CaMgOS in R3m
functional: MACE-MPA-0 (machine-learned potential)
remark: without LO-TO splitting
maximum zone-center phonon frequency (no LO-TO splitting): 363 cm-1

trigonal W₄Ta₂CN₅ in P3m1, trigonal
functional: PET-OMat-S (machine-learned potential)
remark: without LO-TO splitting
maximum zone-center phonon frequency (no LO-TO splitting): 681 cm-1

NiCuAl2 in P4/mmm, +3.6% biaxial strain in the (001) plane, other dimensions held
functional: PW91
remark: without LO-TO splitting
maximum zone-center phonon frequency (no LO-TO splitting): 324 cm-1

zinc-blende GaBi in F-43m
functional: PBE
remark: without LO-TO splitting
maximum zone-center phonon frequency (no LO-TO splitting): 169 cm-1

Ta6PtPd in P4/mmm
functional: PET-OMat-S (machine-learned potential)
remark: without LO-TO splitting
maximum zone-center phonon frequency (no LO-TO splitting): 178 cm-1

trigonal Bi₂Mg₂Ca in P3̄m1, trigonal
functional: r2SCAN
remark: without LO-TO splitting
maximum zone-center phonon frequency (no LO-TO splitting): 240 cm-1

RbCdF3 in Pm-3m, -1.5% biaxial strain in the (110) plane
functional: PBE
remark: without LO-TO splitting
maximum zone-center phonon frequency (no LO-TO splitting): 422 cm-1

rhombohedral Al₄C₃, +4.5% equibiaxial strain in (112̄0), other strain components zero
functional: PBEsol
remark: without LO-TO splitting
maximum zone-center phonon frequency (no LO-TO splitting): 744 cm-1
experiment: Al4C3 (R-3m): highest zone-centre phonon = 864 cm⁻¹ (the highest of six Raman-active modes, at room temperature, by Raman spectroscopy, on a powder)